Computed values

We ran TASK on Cd3Hg2SeTe4 in No. 160 and found that its conduction-band effective mass is 0.06 mₑ.
When Hf2CdN (hafnium cadmium nitride) in No. 63 is calculated with PET-OMat-S (machine-learned potential) (remark: without LO-TO splitting), the highest-frequency Γ mode without LO–TO splitting is 537 cm⁻¹.
When alpha-FeSi2 (uniaxial strain ∥ [001]: +2%) is calculated with hybrid DFT (HSE06), the mean atomic volume is 12 Å^3/atom. Experiment gives unstrained FeSi2 (P4/mmm) a volume of 12.88 Å³/atom (diffraction).
When BeGeSb2 in No. 122 is calculated with rMS-RPBEl, the calculated E_g (direct) is 0.554 eV.